Relaxed structures from a DFT study of interstitial Ar in Dy2O3 (Ia-3)

They can include metastable forms and reference structures, such as a clean host or a free molecule. Learned potentials proposed many of the starting structures, and made any amorphous part.

A periodic cell (ArDy32O48, charge -1, atomic moments summing to 0.7 μB), relaxed in r2SCAN with forces of up to 0.23 eV/Å left:
81
Lattice="0 0 -10.5989 0 10.5989 0 10.5989 0 0" pbc="T T T"
Dy 7.959 2.304 -10.596
O 6.81 3.941 -9.595
O 1.484 6.632 -9.583
O 9.201 9.167 -9.618
O 3.778 1.359 -9.506
O 1.058 3.763 -9.268
Ar 6.609 9.273 -9.311
O 9.58 1.472 -9.227
O 3.918 4.239 -9.159
O 9.22 6.305 -9.16
O 6.311 6.677 -9.217
O 4.07 9.018 -9.221
O 6.724 1.216 -9.062
O 1.342 9.54 -9.121
Dy 5.295 2.654 -8.292
Dy 0.003 7.931 -8.334
Dy 2.306 5.26 -7.997
Dy 7.598 5.277 -7.984
Dy 2.978 10.545 -7.973
Dy 8.365 0.054 -7.914
Dy 0.026 2.645 -7.632
Dy 5.228 7.865 -7.568
O 1.367 1.022 -6.814
O 9.235 4.238 -6.821
O 3.906 6.279 -6.8
O 4.253 1.47 -6.706
O 6.348 3.796 -6.685
O 1.045 6.768 -6.698
O 9.579 9.106 -6.707
O 6.716 9.566 -6.724
O 1.501 3.91 -6.379
O 6.773 6.656 -6.356
O 3.807 9.178 -6.353
O 9.137 1.376 -6.327
Dy 2.658 2.276 -5.344
Dy 7.936 2.977 -5.313
Dy 0.001 5.281 -5.33
Dy 5.302 5.255 -5.295
Dy 2.637 7.579 -5.309
Dy 7.949 8.281 -5.329
Dy 0.039 10.576 -5.304
Dy 5.31 10.572 -5.338
O 6.773 1.365 -4.29
O 3.791 3.892 -4.283
O 9.11 6.644 -4.285
O 1.517 9.214 -4.276
O 9.552 3.78 -3.962
O 4.255 6.761 -3.967
O 6.342 9.068 -3.989
O 3.906 0.997 -3.924
O 1.052 1.488 -3.946
O 6.663 4.226 -3.816
O 1.371 6.325 -3.832
O 9.246 9.529 -3.845
Dy 5.218 2.569 -2.984
Dy 0.021 7.941 -3.026
Dy 3.005 5.288 -2.678
Dy 8.298 5.256 -2.696
Dy 7.638 10.587 -2.71
Dy 2.348 0.061 -2.623
Dy 5.329 7.918 -2.357
Dy 10.588 2.623 -2.329
O 3.911 9.449 -1.564
O 9.225 1.027 -1.523
O 1.388 4.228 -1.542
O 6.703 6.308 -1.526
O 6.425 1.509 -1.414
O 4.284 3.869 -1.427
O 9.595 6.748 -1.423
O 1.04 9.105 -1.417
O 6.835 9.18 -1.256
O 9.12 3.913 -1.075
O 3.809 6.654 -1.082
O 1.411 1.375 -1.049
Dy 5.06 0.209 -0.282
Dy 2.714 2.929 -0.114
Dy 8.008 7.521 -0.098
Dy 0.028 5.242 -0.03
Dy 5.303 5.285 -0.025
Dy 2.622 8.237 -0.04
Dy 10.596 10.57 -0.027

A periodic cell (ArDy32O48, charge -2), relaxed in r2SCAN with forces of up to 0.28 eV/Å left:
81
Lattice="0 0 -10.5989 0 10.5989 0 10.5989 0 0" pbc="T T T"
Dy 0.075 5.3 -10.578
Dy 2.689 8.284 -10.595
Dy 0.068 0.016 -10.523
Dy 7.951 2.291 -10.536
O 3.704 1.36 -9.638
O 1.552 6.675 -9.544
O 9.16 9.227 -9.507
O 6.727 3.943 -9.408
O 3.828 4.379 -9.395
O 6.434 6.834 -9.26
O 9.572 1.517 -9.158
O 1.073 3.795 -9.21
O 4.297 9.107 -9.243
O 6.664 1.006 -9.125
O 9.286 6.377 -9.088
O 1.42 9.511 -9.068
Dy 4.944 2.701 -8.474
Dy 0.085 7.953 -8.248
Dy 7.75 5.383 -8.017
Dy 8.342 0.001 -7.923
Dy 3.007 10.562 -7.92
Dy 2.501 5.214 -7.825
Dy 0.038 2.683 -7.568
Dy 5.358 7.987 -7.635
O 1.452 1.112 -6.802
O 4.361 1.309 -6.79
Ar 6.849 2.762 -6.825
O 4.201 3.93 -6.781
O 3.945 6.569 -6.798
O 6.738 9.518 -6.79
O 9.215 4.284 -6.712
O 1.126 6.829 -6.654
O 9.598 9.11 -6.642
O 9.205 1.378 -6.357
O 6.823 6.553 -6.395
O 1.426 3.96 -6.288
O 3.844 9.246 -6.331
Dy 2.871 2.455 -5.453
Dy 5.162 5.302 -5.344
Dy 0.04 5.385 -5.295
Dy 2.671 7.694 -5.286
Dy 8.009 8.272 -5.289
Dy 5.344 10.581 -5.298
Dy 0.025 0.138 -5.158
Dy 8.405 2.806 -4.821
O 6.768 1.377 -4.291
O 9.129 6.704 -4.226
O 1.547 9.288 -4.191
O 3.834 3.97 -4.094
O 4.285 6.811 -3.955
O 1.241 1.591 -3.915
O 6.794 4.225 -3.932
O 6.415 9.096 -3.946
O 4.014 1.081 -3.846
O 1.426 6.425 -3.795
O 9.268 9.468 -3.789
O 9.824 4.047 -3.749
Dy 5.369 2.678 -3.012
Dy 0.058 7.982 -2.954
Dy 2.391 0.074 -2.673
Dy 7.765 0.123 -2.717
Dy 2.998 5.342 -2.629
Dy 8.356 5.341 -2.623
Dy 10.548 2.524 -2.309
Dy 5.369 8 -2.339
O 1.389 4.319 -1.489
O 6.724 6.388 -1.529
O 3.981 9.564 -1.525
O 6.371 1.529 -1.371
O 4.324 3.825 -1.393
O 9.222 0.949 -1.256
O 9.603 6.812 -1.347
O 1.094 9.124 -1.334
O 1.498 1.356 -1.052
O 3.875 6.716 -1.067
O 9.091 3.94 -0.953
O 6.837 9.244 -1.038
Dy 2.594 3.045 -0.119
Dy 5.346 5.338 -0.057
Dy 5.358 0 -0.035
Dy 8.008 7.68 -0.025

A periodic cell (ArDy32O48, charge -2), relaxed in r2SCAN with forces of up to 0.18 eV/Å left:
81
Lattice="0 0 -10.5989 0 10.5989 0 10.5989 0 0" pbc="T T T"
Dy 5.343 0.037 -10.597
Dy 5.232 5.352 -10.583
Dy 8.016 2.439 -10.468
Dy 10.448 5.309 -10.454
Dy 7.967 7.672 -10.529
O 3.894 1.391 -9.679
O 6.562 3.907 -9.639
O 1.496 6.743 -9.49
O 9.14 9.294 -9.52
O 1.482 9.616 -9.287
O 9.579 1.445 -9.207
O 1.046 3.942 -9.235
O 6.351 6.779 -9.241
O 4.331 8.994 -9.225
O 6.675 1.051 -9.066
O 3.855 4.263 -9.09
O 9.21 6.53 -9.004
Dy 5.236 2.633 -8.323
Ar 1.613 1.607 -8.223
Dy 7.622 5.222 -8.069
Dy 0.142 8.15 -8.148
Dy 8.305 0.046 -7.916
Dy 2.259 5.33 -7.927
Dy 3.151 10.22 -7.864
Dy 10.144 3.049 -7.757
Dy 5.415 7.872 -7.556
O 3.91 6.354 -6.803
O 6.681 9.602 -6.774
O 4.062 1.401 -6.675
O 6.256 3.758 -6.654
O 1.468 9.536 -6.662
O 0.995 6.722 -6.633
O 9.385 9.105 -6.625
O 9.054 4.493 -6.54
O 9.209 1.464 -6.359
O 1.402 3.88 -6.339
O 6.788 6.663 -6.28
O 4.087 9.107 -6.213
Dy 2.532 7.776 -5.366
Dy 5.351 0.029 -5.259
Dy 7.917 3.039 -5.251
Dy 5.273 5.347 -5.308
Dy 7.922 8.275 -5.254
Dy 0.031 10.451 -5.291
Dy 2.695 2.425 -5.226
Dy 10.591 5.323 -5.215
O 6.817 1.405 -4.212
O 3.777 3.962 -4.237
O 9.098 6.704 -4.176
O 1.082 1.507 -4.031
O 1.502 9.226 -4.025
O 9.527 3.812 -3.887
O 4.24 6.834 -3.93
O 6.356 9.163 -3.888
O 3.954 1.114 -3.77
O 6.64 4.286 -3.784
O 1.357 6.409 -3.778
O 9.247 9.559 -3.781
Dy 5.322 2.684 -2.921
Dy 10.584 7.955 -2.904
Dy 2.953 5.368 -2.654
Dy 2.332 0.045 -2.605
Dy 7.637 0.05 -2.6
Dy 8.255 5.338 -2.615
Dy 10.585 2.689 -2.319
Dy 5.295 7.97 -2.317
O 9.242 1.095 -1.49
O 1.343 4.286 -1.508
O 6.633 6.372 -1.477
O 3.946 9.578 -1.493
O 6.349 1.522 -1.359
O 4.214 3.858 -1.386
O 1.031 9.131 -1.351
O 9.484 6.834 -1.316
O 1.484 1.428 -1.063
O 9.083 3.95 -1.121
O 3.772 6.7 -1.086
O 6.832 9.252 -1.051
Dy 10.594 0.021 -0.013
Dy 2.633 3.056 -0.025
Dy 2.623 8.291 -0.033

A periodic cell (ArDy32O48, charge +2, atomic moments summing to 1.7 μB), relaxed in r2SCAN with forces of up to 0.12 eV/Å left:
81
Lattice="0 0 -10.5989 0 10.5989 0 10.5989 0 0" pbc="T T T"
Dy 5.338 5.269 -10.582
Dy 2.65 8.281 -10.57
Dy 5.327 10.58 -10.596
O 9.013 9.248 -9.657
O 3.84 1.357 -9.555
O 6.839 3.922 -9.547
O 9.153 6.249 -9.354
O 1.442 6.663 -9.418
O 9.58 1.502 -9.254
O 1.122 3.777 -9.254
O 6.348 6.792 -9.214
O 4.246 9.085 -9.199
O 1.354 9.606 -9.18
O 6.695 1.032 -9.114
O 3.972 4.234 -9.081
Dy 10.315 7.942 -8.565
Dy 5.369 2.629 -8.3
Dy 3.037 0.009 -7.962
Dy 8.303 0.032 -7.976
Dy 2.435 5.223 -8.008
Dy 7.677 5.33 -7.906
Dy 0.059 2.613 -7.644
Dy 5.315 7.941 -7.58
Ar 1.571 8.157 -6.861
O 1.427 1.049 -6.8
O 9.267 4.158 -6.82
O 9.628 6.682 -6.767
O 9.592 9.151 -6.756
O 6.75 9.51 -6.823
O 4.299 1.508 -6.688
O 6.414 3.773 -6.682
O 3.823 6.391 -6.639
O 9.16 1.347 -6.355
O 1.527 4.021 -6.379
O 6.721 6.637 -6.323
O 3.959 9.263 -6.273
Dy 8.025 8.197 -5.379
Dy 0.058 0.015 -5.294
Dy 5.419 0.027 -5.327
Dy 2.699 2.303 -5.308
Dy 7.985 2.936 -5.304
Dy 5.334 5.2 -5.302
Dy 10.566 5.23 -5.246
Dy 3.116 7.735 -4.894
O 6.877 1.353 -4.234
O 3.831 3.879 -4.238
O 1.608 9.251 -4.196
O 9.129 6.644 -4.101
O 1.504 6.4 -3.974
O 1.086 1.5 -3.95
O 9.574 3.798 -3.947
O 6.354 9.054 -3.947
O 9.289 9.5 -3.859
O 3.978 1.026 -3.828
O 6.709 4.189 -3.813
O 4.495 6.631 -3.763
Dy 5.343 2.599 -2.979
Dy 0.095 7.971 -3.01
Dy 7.66 10.552 -2.679
Dy 2.372 0.031 -2.628
Dy 3.049 5.225 -2.627
Dy 8.267 5.213 -2.617
Dy 0.025 2.614 -2.339
Dy 5.37 7.942 -2.237
O 9.248 1.038 -1.547
O 1.406 4.228 -1.542
O 6.689 6.294 -1.476
O 3.939 9.52 -1.482
O 6.369 1.449 -1.372
O 4.293 3.77 -1.364
O 9.593 6.772 -1.416
O 1.067 9.085 -1.372
O 1.513 1.379 -1.059
O 9.154 3.892 -1.059
O 6.81 9.218 -1.065
O 3.793 6.634 -0.997
Dy 7.872 7.57 -0.073
Dy 0.021 0.024 -0.042
Dy 7.967 2.299 -0.019
Dy 2.699 2.938 -0.023
Dy 0.068 5.215 -0.045

A periodic cell (ArDy64O96), relaxed in r2SCAN:
161
Lattice="-10.5989 -10.5989 0 -10.5989 0 -10.5989 0 -10.5989 -10.5989" pbc="T T T"
O -12.105 -11.973 -20.166
Ar -19.772 -19.772 -19.772
O -14.858 -14.398 -19.826
O -17.296 -16.934 -19.737
Dy -13.597 -15.905 -18.55
Dy -12.922 -10.587 -18.548
Dy -15.91 -13.251 -18.204
Dy -10.699 -7.883 -18.113
O -17.278 -14.858 -17.397
O -14.539 -11.649 -17.397
O -16.935 -19.738 -17.296
O -14.859 -17.398 -17.277
O -11.665 -12.095 -17.272
O -9.2 -9.637 -17.245
O -14.41 -14.532 -16.95
O -19.738 -17.296 -16.934
O -12.109 -9.21 -16.921
Dy -13.252 -18.205 -15.909
Dy -15.907 -15.906 -15.906
Dy -18.551 -13.597 -15.904
Dy -13.262 -12.916 -15.9
Dy -10.612 -10.613 -15.874
Dy -7.961 -8.325 -15.89
Dy -10.6 -5.287 -15.874
O -14.399 -19.826 -14.857
O -17.398 -17.277 -14.858
O -12.098 -14.537 -14.869
O -14.413 -9.231 -14.859
O -9.106 -11.986 -14.849
O -11.65 -17.398 -14.538
O -16.951 -14.409 -14.532
O -14.87 -12.098 -14.537
O -9.561 -9.108 -14.493
O -11.653 -6.797 -14.52
O -14.532 -16.951 -14.409
O -19.826 -14.858 -14.398
O -9.231 -14.859 -14.412
O -11.991 -11.671 -14.387
O -6.67 -9.566 -14.41
Dy -15.905 -18.55 -13.596
Dy -10.612 -13.255 -13.595
Dy -18.205 -15.909 -13.251
Dy -12.917 -15.9 -13.261
Dy -13.595 -10.612 -13.255
Dy -3.004 -10.601 -13.256
Dy -8.296 -10.606 -13.247
Dy -12.91 -5.3 -13.242
Dy -10.588 -18.549 -12.922
Dy -15.901 -13.261 -12.916
Dy -5.301 -13.242 -12.909
Dy -10.604 -7.952 -12.899
O -11.974 -20.167 -12.104
O -9.211 -16.921 -12.108
O -14.537 -14.869 -12.098
O -17.273 -11.664 -12.094
O -6.672 -11.646 -12.106
O -11.978 -9.558 -12.1
O -9.231 -6.348 -12.099
O -11.671 -14.388 -11.99
O -20.167 -12.105 -11.973
O -9.559 -12.101 -11.978
O -14.849 -9.106 -11.986
O -4.267 -9.113 -11.982
O -6.348 -6.807 -11.975
O -11.645 -3.8 -11.972
O -12.095 -17.272 -11.664
O -6.797 -14.52 -11.652
O -14.388 -11.991 -11.671
O -17.398 -14.538 -11.648
O -3.801 -11.973 -11.645
O -9.108 -9.236 -11.639
O -12.107 -6.672 -11.646
Dy -7.883 -18.113 -10.697
Dy -10.613 -15.874 -10.611
Dy -5.288 -15.874 -10.6
Dy -13.255 -13.595 -10.611
Dy -18.549 -12.921 -10.587
Dy -7.953 -12.899 -10.603
Dy -15.875 -10.611 -10.612
Dy -10.607 -10.606 -10.606
Dy -5.311 -10.599 -10.603
Dy -13.248 -8.296 -10.605
Dy -2.675 -8.276 -10.606
Dy -7.957 -7.614 -10.604
Dy -10.604 -5.311 -10.599
Dy -5.312 -5.308 -10.607
Dy -13.256 -3.004 -10.6
O -9.108 -14.493 -9.56
O -12.101 -11.978 -9.558
O -17.245 -9.198 -9.637
O -6.81 -9.231 -9.559
O -14.41 -6.67 -9.565
O -3.816 -6.673 -9.553
O -9.106 -3.967 -9.567
O -9.636 -17.246 -9.2
O -14.86 -14.413 -9.231
O -16.921 -12.108 -9.209
O -6.348 -12.1 -9.23
O -11.639 -9.108 -9.235
O -1.179 -9.078 -9.204
O -9.56 -6.809 -9.231
O -11.986 -14.849 -9.105
O -9.236 -11.639 -9.108
O -14.494 -9.561 -9.107
O -3.967 -9.567 -9.105
O -6.679 -6.353 -9.107
O -11.983 -4.266 -9.112
O -9.205 -1.179 -9.077
Dy -10.606 -13.248 -8.296
Dy -15.891 -7.961 -8.324
Dy -5.312 -7.958 -8.293
Dy -10.607 -2.675 -8.275
Dy -8.325 -15.891 -7.961
Dy -12.899 -10.603 -7.952
Dy -7.615 -10.604 -7.956
Dy -8.294 -5.311 -7.957
Dy -3.006 -5.3 -7.958
Dy -18.114 -10.699 -7.881
Dy -10.604 -7.957 -7.614
Dy -5.277 -2.68 -7.598
O -14.52 -11.653 -6.796
O -9.232 -9.56 -6.809
O -11.976 -6.347 -6.807
O -1.41 -6.309 -6.755
O -6.671 -4.268 -6.798
O -9.566 -14.41 -6.669
O -11.647 -12.107 -6.671
O -6.353 -9.107 -6.678
O -4.269 -6.799 -6.671
O -9.554 -3.816 -6.672
O -9.108 -6.678 -6.352
O -6.808 -11.976 -6.347
O -12.1 -9.23 -6.347
O -3.799 -3.934 -6.342
O -6.756 -1.41 -6.308
Dy -13.243 -12.909 -5.3
Dy -15.874 -10.6 -5.287
Dy -10.6 -10.604 -5.311
Dy -5.308 -10.607 -5.311
Dy -7.958 -8.293 -5.31
Dy -2.68 -7.598 -5.277
Dy -10.607 -5.311 -5.307
Dy -5.304 -5.304 -5.304
Dy -7.959 -3.005 -5.299
O -9.113 -11.983 -4.266
O -6.799 -6.671 -4.268
O -1.501 -3.928 -4.247
O -9.568 -9.106 -3.966
O -6.343 -3.799 -3.934
O -4.248 -1.501 -3.927
O -11.973 -11.645 -3.8
O -6.673 -9.553 -3.815
O -3.935 -6.343 -3.799
Dy -10.601 -13.256 -3.004
Dy -5.299 -7.958 -3.005
Dy -8.276 -10.607 -2.674
Dy -7.599 -5.277 -2.679
O -3.928 -4.248 -1.5
O -6.309 -6.755 -1.41
O -9.079 -9.204 -1.179
Dy -0.091 -0.089 -0.09

A periodic cell (ArDy64O96, charge -2), relaxed in r2SCAN:
161
Lattice="-10.5989 -10.5989 0 -10.5989 0 -10.5989 0 -10.5989 -10.5989" pbc="T T T"
O -12.089 -11.954 -20.157
O -17.314 -16.878 -19.751
O -14.846 -14.386 -19.822
Ar -19.374 -19.703 -19.671
Dy -13.597 -15.918 -18.556
Dy -12.929 -10.611 -18.535
Dy -15.914 -13.259 -18.202
Dy -10.66 -7.929 -18.14
O -17.294 -14.852 -17.392
O -14.577 -11.651 -17.395
O -17.005 -19.792 -17.335
O -14.894 -17.421 -17.289
O -11.788 -12.14 -17.273
O -9.272 -9.528 -17.224
O -12.117 -9.236 -16.953
O -19.712 -17.267 -16.936
O -14.434 -14.556 -16.949
Dy -13.278 -18.219 -15.914
Dy -15.928 -15.929 -15.921
Dy -18.548 -13.595 -15.895
Dy -13.287 -12.95 -15.884
Dy -10.538 -10.748 -15.941
Dy -15.908 -10.609 -15.895
Dy -7.964 -8.317 -15.886
Dy -10.594 -5.294 -15.88
O -14.411 -9.241 -14.875
O -14.377 -19.813 -14.817
O -17.407 -17.277 -14.836
O -12.125 -14.575 -14.849
O -9.092 -12.014 -14.716
O -11.706 -17.444 -14.521
O -16.949 -14.413 -14.53
O -14.888 -12.098 -14.529
O -9.526 -9.13 -14.476
O -11.634 -6.8 -14.522
O -14.556 -16.945 -14.415
O -19.82 -14.855 -14.395
O -9.265 -14.864 -14.438
O -11.988 -11.728 -14.391
O -6.647 -9.56 -14.41
Dy -15.905 -18.553 -13.581
Dy -10.612 -13.274 -13.567
Dy -13.568 -10.616 -13.269
Dy -18.208 -15.909 -13.238
Dy -12.939 -15.918 -13.249
Dy -8.28 -10.607 -13.234
Dy -2.981 -10.594 -13.234
Dy -12.899 -5.305 -13.238
Dy -10.605 -18.544 -12.919
Dy -15.907 -13.259 -12.907
Dy -5.287 -13.23 -12.925
Dy -10.588 -7.973 -12.91
O -9.242 -16.866 -12.174
O -11.974 -20.142 -12.093
O -14.55 -14.876 -12.088
O -17.269 -11.675 -12.077
O -6.651 -11.632 -12.081
O -11.951 -9.575 -12.096
O -9.224 -6.357 -12.092
O -11.7 -14.394 -11.975
O -20.154 -12.083 -11.99
O -14.775 -9.118 -12.019
O -4.256 -9.1 -11.958
O -6.346 -6.805 -11.963
O -11.627 -3.805 -11.966
O -9.564 -12.115 -11.932
O -6.792 -14.49 -11.654
O -14.375 -11.996 -11.685
O -12.102 -17.269 -11.643
O -17.394 -14.543 -11.643
O -3.784 -11.961 -11.627
O -9.102 -9.24 -11.612
O -12.1 -6.68 -11.645
Dy -7.863 -18.022 -10.787
Dy -10.617 -15.87 -10.612
Dy -5.272 -15.851 -10.613
Dy -13.264 -13.593 -10.602
Dy -18.552 -12.912 -10.573
Dy -7.943 -12.896 -10.595
Dy -15.877 -10.608 -10.585
Dy -10.597 -10.607 -10.597
Dy -5.289 -10.603 -10.59
Dy -13.248 -8.301 -10.606
Dy -2.647 -8.286 -10.586
Dy -7.955 -7.619 -10.594
Dy -10.606 -5.298 -10.57
Dy -5.316 -5.305 -10.586
Dy -13.211 -2.986 -10.571
O -17.011 -8.902 -10.095
O -9.115 -14.484 -9.564
O -12.098 -11.982 -9.552
O -6.797 -9.237 -9.551
O -14.418 -6.674 -9.572
O -9.091 -3.961 -9.56
O -3.804 -6.671 -9.546
O -9.659 -17.246 -9.215
O -14.861 -14.41 -9.225
O -6.342 -12.095 -9.218
O -11.636 -9.112 -9.228
O -1.081 -9.098 -9.211
O -9.559 -6.824 -9.224
O -9.245 -1.099 -9.203
O -11.985 -14.841 -9.097
O -16.99 -12.062 -9.134
O -9.228 -11.635 -9.087
O -14.488 -9.577 -9.083
O -3.941 -9.551 -9.094
O -6.672 -6.372 -9.105
O -11.983 -4.288 -9.101
Dy -15.946 -7.997 -8.373
Dy -10.602 -13.242 -8.292
Dy -5.302 -7.955 -8.284
Dy -10.51 -2.609 -8.179
Dy -8.336 -15.887 -7.97
Dy -12.886 -10.607 -7.947
Dy -7.607 -10.604 -7.947
Dy -8.308 -5.33 -7.943
Dy -2.992 -5.302 -7.945
Dy -10.602 -7.971 -7.603
Dy -5.276 -2.675 -7.571
Dy -7.791 -0.411 -7.597
O -14.471 -11.657 -6.794
O -9.229 -9.581 -6.798
O -12.002 -6.391 -6.802
O -1.39 -6.326 -6.761
O -6.684 -4.293 -6.804
O -9.569 -14.395 -6.662
O -11.622 -12.106 -6.657
O -6.347 -9.111 -6.672
O -4.248 -6.806 -6.672
O -9.659 -4.018 -6.691
O -6.815 -11.977 -6.34
O -12.096 -9.244 -6.333
O -9.119 -6.738 -6.337
O -3.783 -3.934 -6.338
O -6.58 -1.497 -6.133
Dy -8.088 -2.97 -5.407
Dy -13.231 -12.907 -5.288
Dy -15.838 -10.575 -5.314
Dy -10.588 -10.604 -5.291
Dy -7.946 -8.303 -5.3
Dy -2.653 -7.624 -5.286
Dy -10.626 -5.367 -5.279
Dy -5.309 -5.288 -5.295
O -9.092 -11.974 -4.25
O -6.792 -6.673 -4.289
O -1.489 -3.93 -4.24
O -9.56 -9.102 -3.949
O -6.299 -3.799 -3.931
O -4.203 -1.476 -3.913
O -11.954 -11.645 -3.787
O -6.667 -9.551 -3.791
O -3.914 -6.355 -3.799
Dy -10.586 -13.25 -2.986
Dy -5.277 -7.957 -2.988
Dy -7.585 -5.216 -2.737
Dy -8.276 -10.588 -2.636
O -6.283 -6.65 -1.486
O -3.903 -4.228 -1.5
O -9.099 -9.164 -1.147
Dy -0.029 -0.026 -0.025

A periodic cell (ArDy64O96, charge -1, atomic moments summing to 0.7 μB), relaxed in r2SCAN:
161
Lattice="-10.5989 -10.5989 0 -10.5989 0 -10.5989 0 -10.5989 -10.5989" pbc="T T T"
O -12.094 -11.963 -20.152
O -17.311 -16.883 -19.751
O -14.843 -14.389 -19.827
Ar -19.412 -19.709 -19.669
Dy -13.602 -15.917 -18.556
Dy -12.922 -10.607 -18.536
Dy -15.912 -13.258 -18.206
Dy -10.668 -7.919 -18.141
O -17.022 -19.818 -17.365
O -17.29 -14.854 -17.397
O -14.557 -11.655 -17.396
O -14.89 -17.422 -17.289
O -11.727 -12.123 -17.261
O -9.273 -9.582 -17.217
O -14.425 -14.551 -16.951
O -19.716 -17.287 -16.944
O -12.115 -9.23 -16.931
Dy -13.269 -18.213 -15.917
Dy -15.926 -15.924 -15.921
Dy -18.549 -13.596 -15.899
Dy -13.28 -12.94 -15.891
Dy -10.595 -10.679 -15.888
Dy -7.965 -8.325 -15.892
Dy -10.592 -5.297 -15.879
O -12.116 -14.56 -14.858
O -14.408 -9.235 -14.872
O -14.379 -19.814 -14.83
O -17.408 -17.283 -14.849
O -9.104 -11.998 -14.781
O -11.689 -17.426 -14.53
O -16.948 -14.416 -14.529
O -14.882 -12.102 -14.532
O -9.546 -9.121 -14.484
O -11.639 -6.799 -14.519
O -14.55 -16.946 -14.417
O -19.822 -14.857 -14.395
O -9.253 -14.857 -14.432
O -11.994 -11.704 -14.385
O -6.652 -9.559 -14.423
Dy -15.902 -18.551 -13.588
Dy -10.615 -13.267 -13.579
Dy -12.934 -15.912 -13.256
Dy -13.585 -10.612 -13.258
Dy -18.207 -15.909 -13.244
Dy -8.283 -10.607 -13.245
Dy -2.981 -10.594 -13.239
Dy -12.899 -5.299 -13.24
Dy -10.603 -18.544 -12.92
Dy -15.907 -13.26 -12.907
Dy -5.292 -13.227 -12.928
Dy -10.592 -7.961 -12.902
O -9.238 -16.875 -12.17
O -11.972 -20.151 -12.087
O -14.546 -14.875 -12.092
O -17.271 -11.674 -12.073
O -6.654 -11.629 -12.094
O -11.956 -9.566 -12.101
O -9.226 -6.35 -12.089
O -11.691 -14.39 -11.985
O -20.153 -12.083 -11.973
O -9.556 -12.107 -11.96
O -14.789 -9.115 -12.011
O -4.253 -9.099 -11.965
O -6.344 -6.804 -11.97
O -11.628 -3.803 -11.964
O -12.103 -17.269 -11.652
O -6.79 -14.493 -11.661
O -14.381 -11.996 -11.681
O -17.4 -14.54 -11.638
O -3.791 -11.964 -11.638
O -9.096 -9.237 -11.629
O -12.098 -6.673 -11.64
Dy -7.868 -18.033 -10.774
Dy -10.616 -15.869 -10.616
Dy -5.276 -15.854 -10.613
Dy -13.26 -13.59 -10.608
Dy -18.553 -12.91 -10.577
Dy -7.944 -12.895 -10.602
Dy -15.874 -10.606 -10.588
Dy -10.597 -10.605 -10.605
Dy -5.29 -10.6 -10.594
Dy -13.248 -8.3 -10.606
Dy -2.648 -8.286 -10.589
Dy -7.951 -7.617 -10.598
Dy -10.6 -5.301 -10.58
Dy -5.312 -5.306 -10.593
Dy -13.226 -2.986 -10.587
O -17.039 -8.932 -10.048
O -9.111 -14.487 -9.569
O -12.093 -11.979 -9.558
O -6.794 -9.233 -9.555
O -14.418 -6.672 -9.572
O -3.804 -6.671 -9.55
O -9.093 -3.958 -9.552
O -9.662 -17.248 -9.215
O -14.863 -14.404 -9.229
O -6.34 -12.096 -9.226
O -11.632 -9.109 -9.234
O -1.085 -9.099 -9.205
O -9.557 -6.818 -9.226
O -9.256 -1.129 -9.151
O -11.985 -14.841 -9.103
O -16.995 -12.054 -9.128
O -9.227 -11.634 -9.1
O -14.488 -9.575 -9.085
O -3.938 -9.556 -9.096
O -6.672 -6.366 -9.105
O -11.977 -4.268 -9.096
Dy -15.937 -7.991 -8.374
Dy -10.599 -13.244 -8.297
Dy -5.301 -7.955 -8.286
Dy -10.567 -2.65 -8.224
Dy -8.334 -15.888 -7.973
Dy -12.882 -10.603 -7.951
Dy -7.606 -10.602 -7.952
Dy -2.992 -5.301 -7.954
Dy -8.302 -5.329 -7.946
Dy -10.601 -7.968 -7.606
Dy -5.259 -2.673 -7.578
Dy -7.757 -0.389 -7.603
O -14.477 -11.654 -6.795
O -9.225 -9.572 -6.801
O -11.992 -6.372 -6.808
O -1.393 -6.325 -6.765
O -6.678 -4.276 -6.812
O -9.568 -14.403 -6.666
O -11.622 -12.104 -6.662
O -6.345 -9.109 -6.674
O -4.254 -6.797 -6.672
O -9.618 -3.945 -6.681
O -6.809 -11.976 -6.345
O -12.092 -9.238 -6.336
O -9.116 -6.716 -6.341
O -3.784 -3.933 -6.341
O -6.605 -1.492 -6.145
Dy -13.224 -12.906 -5.291
Dy -15.832 -10.577 -5.309
Dy -10.585 -10.602 -5.294
Dy -5.306 -10.607 -5.3
Dy -7.947 -8.299 -5.301
Dy -2.662 -7.608 -5.282
Dy -10.622 -5.346 -5.293
Dy -5.305 -5.295 -5.303
Dy -8.034 -3.002 -5.349
O -6.791 -6.669 -4.288
O -9.09 -11.973 -4.246
O -1.484 -3.928 -4.243
O -9.558 -9.1 -3.95
O -6.333 -3.791 -3.945
O -4.213 -1.478 -3.923
O -11.954 -11.644 -3.79
O -6.664 -9.55 -3.796
O -3.92 -6.342 -3.803
Dy -10.585 -13.247 -2.984
Dy -5.28 -7.955 -2.991
Dy -7.586 -5.235 -2.719
Dy -8.275 -10.585 -2.638
O -6.287 -6.665 -1.475
O -3.911 -4.226 -1.507
O -9.104 -9.172 -1.14
Dy -0.03 -0.025 -0.023
